DFT results

Calculations on cubic ScLaInSn [F-43m] with BEEF-vdW yield an average volume per atom of 27 A^3/atom. Calculations on InAl4N5 [Imm2] with LDA yield a conduction-band effective mass of 0.32 m₀. Calculations on monoclinic CoC₂N₂S₂ [C2/m] with SCAN+rVV10 yield an average volume per atom of 16 A^3/atom. In experiments on it, the volume is 16.72 Å³/atom (300 K, diffraction). With HSE06, we obtain for tetragonal Mg₃Sc₂Rh [P4/mmm] a calculated band-gap energy of 0.0 eV.